Simulation summary

We ran DFT-r2SCAN on tetragonal ordered Ta1.5Nb1.5Sn (space group P4mm) and found that its total magnetic moment per atom is 0.00 μB per atom.
When tetragonal ThMnSi (space group P4/nmm) is calculated with DFT-r2SCAN, the total magnetic moment per atom is 0.00 μB per atom.
When hexagonal Rh3GeBi (space group P-6m2) is calculated with r2SCAN+rVV10, the formation energy from the elements is -0.22 eV/atom.
We ran DFT-r2SCAN on a H interstitial in trigonal Al15CrN16 (space group P3m1) and found that its relaxation volume Ω_rel of an interstitial hydrogen atom is 0.7 Å³ and its H-induced change in net cell magnetic moment (one atom added) is 0.01 μ_B.
We ran DFT-r2SCAN on the monoclinic Ni2SiAs (100) surface (space group P21/c) (slab: large) and found that its E_ads(H) from r2SCAN is 0.06 eV, its E_ads(O) from r2SCAN is 0.96 eV and its E_ads(H) − E_ads(O) (r2SCAN) is -0.91 eV.
When CaThGe2 (space group Cmcm) is calculated with DFT-r2SCAN, the D_calc is 6.52 g/cm³, the formation energy with respect to competing phases is 57 meV per atom, the cohesive energy Ec is 4.72 eV/atom and the D(EF) is 0.35 per eV per atom.
We ran band alignment in G0W0 (on r2SCAN's bands) on the triclinic Ca6(BrO)2(O2)5 (001) surface (space group P-1) and found that its IP (G0W0, most stable surface) is 7.12 eV and its E_vac − E_CBM (G0W0, most stable face) is 2.67 eV.
When monoclinic calcium metavanadate (space group C2/m) is calculated with DFT-r2SCAN, the D_calc is 3.10 g/cm³, the formation energy with respect to competing phases is -12 meV per atom and the cohesive energy Ec is 5.98 eV/atom.
We ran DFT-r2SCAN on orthorhombic BaSrPd3P3 (space group Immm) and found that its D_calc is 6.63 g/cm³, its formation energy with respect to competing phases is 20 meV per atom, its cohesive energy Ec is 4.27 eV/atom and its D(EF) is 0.29 per eV per atom.
When tetragonal RbV18S4 (space group P4/mmm) is calculated with DFT-r2SCAN, the D_calc is 5.27 g/cm³, the formation energy with respect to competing phases is 48 meV per atom, the cohesive energy Ec is 4.63 eV/atom and the D(EF) is 0.93 per eV per atom.
We ran DFT-r2SCAN on triclinic SrPb2NdGaTi3O12 (space group P1) and found that its formation energy from the elements is -2.85 eV/atom.
We ran r2SCAN+rVV10 on the tetragonal Nb5Tl2Te2 (001) surface (space group P4/mmm) (same orientation, cut at a different position) and found that its specific surface energy is 0.38 J m-2.
When AgCuI2 (space group I-42d) is calculated with HSE06+D3, the total magnetic moment per atom is 0.00 μB per atom.
When Ba2Pb2As2O (space group R-3m) is calculated with DFT-HSE06, the computed direct band gap is 1.03 eV.
We ran DFT-r2SCAN on hexagonal LiCo6Ge6 (space group P6/mmm) and found that its V/N is 12.6 Å³ per atom. In experiments on it, the volume is 13.12 Å³/atom (diffraction).
We ran DFT-PBEsol on the (11-21) surface of Ca3Ga3Ge2SbO14 (space group P321) and found that its specific surface energy is 1.03 J m-2.
We ran HSEsol on BeWO4 (space group F-43m) and found that its formation energy from the elements is -2.38 eV/atom.
When BaAlC (space group R-3m) is calculated with r2SCAN+rVV10, the D_calc is 3.57 g/cm³, the formation energy with respect to competing phases is 117 meV per atom, the cohesive energy Ec is 4.69 eV/atom and the D(EF) is 0.34 per eV per atom.
When tetragonal Ni16CuSn4PTeSe (space group I4mm) is calculated with DFT-r2SCAN (remark: the magnetic order is undecided), the total magnetic moment per atom is 0.02 μB per atom.
When orthorhombic K2MgNb2O4F6 (space group Fmm2) is calculated with DFT-HSE06, the computed energy gap is 3.45 eV.
When Ti3P-type Nb3Si (space group P42/n) is calculated with DFT-r2SCAN, the G is 78 GPa and the elastic modulus (E) is 205 GPa.
We ran HSEsol on thiospinel ZnCo2S4 and found that its computed energy gap is 1.62 eV.
We ran DFT-r2SCAN on the (113) surface of Zr3NbMoMnGe3 (space group Pmn21) and found that its specific surface energy is 1.78 J m-2.
When monoclinic Ba11Ca7B12N24 (space group C2/m) is calculated with r2SCAN+rVV10, the D_calc is 4.16 g/cm³, the formation energy with respect to competing phases is 1 meV per atom and the cohesive energy Ec is 5.60 eV/atom.
We ran DFT-r2SCAN on the rhombohedral Ni5Pt3O12 (10-11) surface (space group R3c) (slab: large) and found that its r²SCAN adsorption energy of H2O is -1.53 eV, its r²SCAN adsorption energy of NH3 is -2.18 eV and its H2O adsorption energy minus NH3 adsorption energy with the r2SCAN meta-GGA functional is 0.65 eV.
When the monoclinic Pr2CuGe6 (221) surface (space group C2/m) is calculated with learned potential, on a structure that it relaxed and DFT didn't, the E_ads(H) from an ML potential on its own relaxed geometry without DFT relaxation is -0.28 eV, the E_ads(S) from an ML potential on its own relaxed geometry without DFT relaxation is -2.05 eV and the E_ads(H) − E_ads(S) from an MLIP (MLIP-relaxed structure, no DFT relaxation) is 1.76 eV.
We ran r2SCAN+rVV10 on Cs2Cu2SnS4 (space group Fddd) and found that its D_calc is 4.16 g/cm³, its formation energy with respect to competing phases is 9 meV per atom and its cohesive energy Ec is 3.69 eV/atom.
When the (0001) surface of NaHf2NS2 (space group P-3m1) is calculated with DFT-r2SCAN, the specific surface energy is 0.76 J m-2.
When orthorhombic perovskite barium hafnium sulfide is calculated with r2SCAN+rVV10, the formation energy from the elements is -2.16 eV/atom.
When monoclinic HfTa2O7 (space group C2/c) is calculated with DFT-r2SCAN, the bulk modulus K is 151 GPa.
When rhombohedral In2WN4 (space group R-3) is calculated with DFT-r2SCAN, the formation energy from the elements is -0.20 eV/atom.
We ran the study of adsorption in HSE06+D4 (starting from r2SCAN+rVV10's structures) on the chalcopyrite-ordered GaSb0.5As0.5 (110) surface and found that its O adsorption energy (HSE06+D4) is 0.82 eV, its S adsorption energy (HSE06+D4) is -0.45 eV and its ΔE_O* − ΔE_S* at the HSE06-D4 level is 1.27 eV.